Calculated properties

PBEsol predicts that NiAs-type TiS has a net magnetic moment of 0.00 μB per atom.

r2SCAN+rVV10 predicts that Bi₁₆O₂₅ (No. 121) has a largest atomic moment of 0.49 μB, a magnetisation of 0.04 T and a lead of parallel spins over the best other order of 4 meV per magnetic atom.

r²SCAN predicts that LiGaO₂ (No. 129) has a density of 4.73 g/cm³ and a cohesive energy of 4.46 eV/atom. Measurements on LiGaO2 (orthorhombic, class 2mm, Pna21) find a density of 4.19 g/cm³.

r²SCAN gives the (1 0 0) surface plane of Sc₆Co₂Ge (No. 71) (without spin polarization) a surface energy of 1.43 J/m².

HSE06 predicts that NaSrPS4 (P21/m) has a calculated band gap of 3.45 eV.

r²SCAN gives Hf₄O (No. 64) a net magnetic moment of 0.00 μB per atom.

r²SCAN gives Ag₄HgGe₂S₇ (No. 9) a volume of 22.7 Å³ per atom. In the lab, Ag4HgGe2S7 (Cc) shows a volume of 22.32 Å³/atom (diffraction).

r2SCAN+rVV10 predicts that Sb₂TeSe₂ (No. 166) has a shear modulus of 21 GPa and a Young's modulus of 53 GPa.

r²SCAN predicts that Ca2Ga2O5 (Ima2) has a density of 4.58 g/cm³, an energy above competing phases of 9 meV/atom and a cohesive energy of 5.30 eV/atom.

r2SCAN+DMFT at 600 K, paramagnetic predicts that SrNi4O8 (R-3m) has a largest instantaneous local moment along one axis by DMFT of 1.84 μB and a paramagnet's largest lasting local moment along one axis by DMFT of 1.80 μB.

r²SCAN gives Al₂IrO₆ (No. 136) a formation energy of -2.15 eV per atom.

r²SCAN gives TiZn₂Sn (No. 123) a net magnetic moment of 0.00 μB per atom.